{"formula": "trigonal caesium bismuth bromide", "case": "under biaxial strain of -3% in the (0001) plane", "xc": "HSE06", "lattice constant a [Å]": 7.905, "lattice constant c [Å]": 10.26, "density [g/cm³]": 4.595, "mean distance to the nearest neighbour [Å]": 3.045, "shortest distance from Br to its first shell of neighbours [Å]": 2.728, "longest distance from Br to its first shell of neighbours [Å]": 2.983, "lab value": "unstrained Cs3Bi2Br9 (P-3m1): density = 4.65 g/cm³; unstrained Cs3Bi2Br9 (trigonal (I), P-3m1): a = 7.969, c = 9.858 Å (300 K, powder XRD)"}